Calculated properties

At the DFT-HSE06 level, YAlSe3 (Pm) shows a calculated E_gap of 2.47 eV.

At the DFT-r2SCAN level, Pd8InAl2 (C2/m) shows a calculated E_gap of 0.00 eV.

At the DFT-r2SCAN level, Ag1 Sc1 Sn1 (P6_3mc, hexagonal) shows a calculated E_gap of 0.00 eV.

According to DFT-HSE06, Cu1 F1 S1 Sr1 (P4/nmm, tetragonal) has a calculated E_gap of 2.88 eV. Measurements on it find a band gap of 3.1 eV.

According to DFT-HSE06, Ca1 H3 K1 (Pnma, orthorhombic) has a calculated E_gap of 4.52 eV.

At the DFT-HSE06 level, Fe2 Rb1 Te3 (Cmcm, orthorhombic) shows a calculated E_gap of 1.35 eV.

At the DFT-r2SCAN level, Mg3 Ni2 Si3 (Cmcm, orthorhombic) shows a calculated E_gap of 0.00 eV.

At the DFT-HSE06 level, Na2 Pd3 S4 (Fddd, orthorhombic) shows a calculated E_gap of 1.63 eV.

At the r²SCAN+rVV10 level, Bi1 In1 (P6_3/m, hexagonal) shows a calculated E_gap of 0.00 eV.

At the DFT-r2SCAN level, Ca2 N6 Ra3 Si2 (C2/c, monoclinic) shows a calculated E_gap of 1.63 eV.

At the DFT-r2SCAN level, CaY2 (P-3m1) shows a calculated E_gap of 0.00 eV.

At the DFT-HSE06 level, Br7 Cs2 Hg2 Rb1 (I4/mmm, tetragonal) shows a calculated E_gap of 0.75 eV.